formula  symmetry  case  experiment  functional  calculated direct band gap [eV]
antifluorite Li₂Te  Fm3̄m, #225  -1.5% isotropic strain within the (001) plane  -  v2-sregTM  3.611
wurtzite BN  -  -  BN (hexagonal (layered), P63/mmc): smallest direct gap = 6.42 eV (film, 300 K, photocurrent excitation spectroscopy)  DD-r2SCANH  10.80